DFT results

- Yb2SO (P4/mmm), -2% biaxial strain in the (001) plane: MACE-MPA-0+D3(BJ) (machine-learned potential) average volume per atom 17 Å^3/atom
- NbTaC (P3m1), -3% biaxial strain in the (11-20) plane: DFT-PBEsol average volume per atom 13 Å^3/atom
- C54 TiSi2 (Fddd), +3% biaxial strain in the (001) plane: DFT-PBEsol average volume per atom 15 Å^3/atom [expt.: unstrained TiSi2 (Fddd): volume 14.14 Å³/atom (diffraction)]
- NbMoHfN3 (Imm2), at 16 GPa: DFT-PBEsol average volume per atom 10 Å^3/atom
- AlGa2InO6 (Cm): MACE-MPA-0+D3(BJ) (machine-learned potential) average volume per atom 11 Å^3/atom
- Ru2LaLiO6 (P4/mmm): DFT-PBEsol average volume per atom 12 Å^3/atom
- SrHgCl3 (R3c): DFT-PBEsol average volume per atom 30 Å^3/atom
- SnGe4SeTe4 (Cm), -3% biaxial strain in the (100) plane: r²SCAN+rVV10 average volume per atom 27 Å^3/atom
- GaS (P-6m2), +1.5% biaxial strain in the (0001) plane: CHGNet 0.3.0+D3(BJ) (machine-learned potential) average volume per atom 21 Å^3/atom [expt.: unstrained GaS (P63/mmc): volume 21.57 Å³/atom (diffraction)]
- Hf2PbBaO6 (P4/mmm): DFT-PBE average volume per atom 15 Å^3/atom
- cubic SrTiO3 (Pm-3m), +1% biaxial strain in the (001) plane: DFT-PBE average volume per atom 12 Å^3/atom [expt.: unstrained SrTiO3 (Pm-3m): volume 11.91 Å³/atom (diffraction)]
- trigonal Te (P3121): PBE+D3(BJ) average volume per atom 32 Å^3/atom [expt.: volume 33.99 Å³/atom (diffraction)]
- PtVTe4 (P2/m): PBE+D3(BJ) average volume per atom 25 Å^3/atom
- Ni6MoNb (P-6m2): DFT-PBEsol average volume per atom 12 Å^3/atom
- VHf (P-6m2): MS2 average volume per atom 18 Å^3/atom
- ZnMgO2 (P3m1), +3.6% biaxial strain in the (0001) plane: DFT-PBE average volume per atom 13 Å^3/atom